Calculated properties

At the AM05 level, β-MoSi₂ shows an average volume per atom of 13.1 Å³ per atom. Experimentally, MoSi2 (I4/mmm) has a volume of 13.42 Å³/atom (diffraction).

According to r2SCAN+rVV10, cubic Mn₂PdAu (space group Fm3̄m, cubic) (remark: not the ground state) has an electronic density of states near the Fermi level (within about 0.2 eV) of 0.405 states/eV per atom, an avg. Fermi velocity vF of 9.046 10⁵ m/s, a spin polarization near EF of -28.20 % and a highest spin magnetic moment among all atomic sites of 4.157 Bohr magnetons.

According to PBE, rhombohedral Al₆P₅As (space group R3, rhombohedral) has a formation enthalpy of -0.60 eV per atom.

According to PBE, hexagonal YN (space group P6₃/mmc, hexagonal) (starting prototype: NiAs) has a ρ_calc of 5.655 g cm⁻³, a nearest-neighbor distance averaged over all atoms of 2.475 angstrom, a unit-cell edge length a of 3.411 angstrom, a c-axis length of 5.997 angstrom and a d_min(Y–any atom) of 2.475 angstrom. In experiments on YN (Fm-3m), the density is 5.9 g/cm³.

At the PBE+D3(BJ) level, TiTaTe4 (space group P-3m1) (-3% uniaxial strain along [11-20]) shows a calculated electronic band gap of 0.00 eV.

According to revPBE+D3(BJ), MgF2 (space group Imma) (started as C2/m) has a formation enthalpy of -3.21 eV per atom. In experiments on MgF2 (rutile, P42/mnm), the formation enthalpy is -1124 kJ/mol, or -3.883 eV/atom.

According to PBE, cubic ZnRh₂O₄ (space group Fd3̄m, cubic) has a unit-cell edge length a of 8.617 angstrom, a ρ_calc of 6.959 g cm⁻³, a nearest-neighbor distance averaged over all atoms of 2.039 angstrom, a shortest Rh–neighbor distance in the first coordination shell of 2.064 angstrom and a maximum first-shell Rh–neighbour separation r_max of 2.064 angstrom. As measured, it has a = 8.54 Å (powder).

According to PET-OMat-S (machine-learned potential), CoCu3 (space group Cmmm) (remark: without LO-TO splitting) has a highest optical phonon frequency at Γ of 260 1/cm.

At the PET-OMat-S (machine-learned potential) level, a sheet of GeBi₂S₂Te₂ (uniaxial strain of +3.2% in the sheet plane, transverse to the shortest primitive vector, no Poisson relaxation) shows a minimum optical phonon frequency ω_min at the Γ point (imaginary modes negative) of 24.25 1/cm.

According to PBE, tetragonal ZrNbN₂ (space group I4₁/amd, tetragonal) has an electronic density of states near the Fermi level (within about 0.2 eV) of 0.452 states/eV per atom.

At the GW (G0W0 from PBE) level, trigonal ordered ZnS₀.₅Te₀.₅ (space group P3m1, trigonal) ((112̄0) in-plane biaxial strain of -2.25%) shows a calculated minimum direct band gap of 1.084 eV.

At the rev-vdW-DF2 level, monoclinic AlB₄N₃P₂ (space group Cm, monoclinic) shows a harmonic mean of the directional hole effective masses of 0.505 m₀.

According to PBEsol, trigonal Cu₂Al₃ (space group P3̄m1, trigonal) ((0001) in-plane biaxial strain of +1.6%) has an average volume per atom of 14.9 Å³ per atom.

At the PBEsol level, HfTi7Si7Ge (space group Pm) (at 3 GPa) shows an average volume per atom of 14.7 Å³ per atom.

According to PBEsol, Ti2SnGeO8 (space group Cmm2) has a ρ_calc of 5.421 g cm⁻³, a nearest-neighbor distance averaged over all atoms of 1.932 angstrom, a unit-cell edge length a of 6.480 angstrom, a unit-cell parameter b of 6.501 angstrom, a c-axis length of 6.036 angstrom and a mean distance between the titanium site and the 6 closest atoms of 1.962 angstrom.

According to PET-OMAD-S (machine-learned potential), YSc2N3 (space group P-3m1) has an average volume per atom of 12.2 Å³ per atom.

According to LDA, orthorhombic ordered PbSe₀.₇₅Te₀.₂₅ (space group Imm2, orthorhombic) has an average volume per atom of 35.1 Å³ per atom.

According to rigid-ion Morse (force field), monoclinic ZrO₂ (space group P2₁/c, monoclinic) ((001) in-plane biaxial strain of +1.5%) has an average volume per atom of 12.0 Å³ per atom. In the lab, unstrained ZrO2 (P21/c) shows a volume of 11.72 Å³/atom (diffraction).

At the SevenNet-0 (machine-learned potential) level, tetragonal Sr₂RuNbO₆ (space group P4/mmm, tetragonal) shows an average volume per atom of 13.2 Å³ per atom.

According to PBE, hexagonal PdBi (space group P6₃/mmc, hexagonal) has an electronic density of states near the Fermi level (within about 0.2 eV) of 0.468 states/eV per atom and an avg. Fermi velocity vF of 8.488 10⁵ m/s.

According to LDA, orthorhombic FeCuSi₂ (space group Pmn2₁, orthorhombic) has a calculated electronic band gap of 0.00 eV.

According to PBE, a sheet of Mg₃CuCl₈ (biaxial strain ε∥ = -0.8%) has a calculated electronic band gap of 0.00 eV.

At the HSEsol level, orthorhombic NaGeNO (space group Pca2₁, orthorhombic) (+3% [001]/[010] shear strain) shows a calculated electronic band gap of 4.41 eV.

According to PBEsol, orthorhombic Al₃P₂As (space group Imm2, orthorhombic) has a unit-cell edge length a of 3.918 angstrom, a unit-cell parameter b of 11.75 angstrom, a c-axis length of 5.538 angstrom, a ρ_calc of 2.838 g cm⁻³, a nearest-neighbor distance averaged over all atoms of 2.382 angstrom and a shortest P–neighbor distance in the first coordination shell of 2.370 angstrom.

At the PW91 level, W2MoO9 (space group Cmmm) (remark: doubtful: the gap is so narrow that the bands may be crossed or inverted) shows a calculated minimum direct band gap of 0.901 eV.

At the r²SCAN level, hexagonal Y₄As₂S₃ (space group P6̄m2, hexagonal) shows a formation enthalpy of -1.91 eV per atom.

According to PET-OMat-S+D3(BJ) (machine-learned potential), t-Te ((0001) in-plane biaxial strain of +3%) (remark: without LO-TO splitting) has a highest optical phonon frequency at Γ of 122 1/cm. When unstrained Te (crystalline tellurium, P3121) is measured, the highest zone-centre phonon is 142 cm⁻¹ (Raman scattering).

According to PBE, tetragonal RbCdScN₂ (space group P4̄m2, tetragonal) has a ρ_calc of 4.119 g cm⁻³, a nearest-neighbor distance averaged over all atoms of 2.417 angstrom, a unit-cell edge length a of 4.033 angstrom, a c-axis length of 6.715 angstrom and a mean distance between the cadmium site and the 4 closest atoms of 2.243 angstrom.

At the r2SCAN+rVV10 level, rhombohedral MgFeO₃ (space group R3̄, rhombohedral) ((0001) in-plane biaxial strain of +3%) shows an electronic density of states near the Fermi level (within about 0.2 eV) of 0.989 states/eV per atom, a spin polarization near EF of -13.71 % and a highest spin magnetic moment among all atomic sites of 2.531 Bohr magnetons.

According to PBEsol, tetragonal Li₂LuInO₄ (space group I4̄m2, tetragonal) has a K0 of 102 GPa.

At the PBEsol level, orthorhombic Pt₇Si₄ (space group Imm2, orthorhombic) (P = 4 GPa) shows a unit-cell edge length a of 3.721 angstrom, a unit-cell parameter b of 11.90 angstrom, a c-axis length of 7.094 angstrom, a ρ_calc of 15.62 g cm⁻³, a nearest-neighbor distance averaged over all atoms of 2.413 angstrom and a shortest Si–neighbor distance in the first coordination shell of 2.348 angstrom.

According to PBE+D3(BJ), monoclinic ZrPtS₂Se₂ (space group C2/m, monoclinic) ((100) in-plane biaxial strain of -0.5%) has a unit-cell edge length a of 12.30 angstrom, a unit-cell parameter b of 3.663 angstrom, a c-axis length of 5.915 angstrom, a ρ_calc of 6.759 g cm⁻³, a nearest-neighbor distance averaged over all atoms of 2.492 angstrom and a shortest Se–neighbor distance in the first coordination shell of 2.555 angstrom.